DFT results

| formula | symmetry | theory | remark | cell volume per atom [Å3/atom] | experiment |
|---|---|---|---|---|---|
| tetragonal Mn2P | P4/nmm, no. 129 | HSE06 | not the ground state; doubtful | 16.4 | Mn2P (P-62m): volume 12.26 Å³/atom (diffraction) |
| rhombohedral Cd2GeO6Zn3 | R3, no. 146 | HISS | - | 13.4 | - |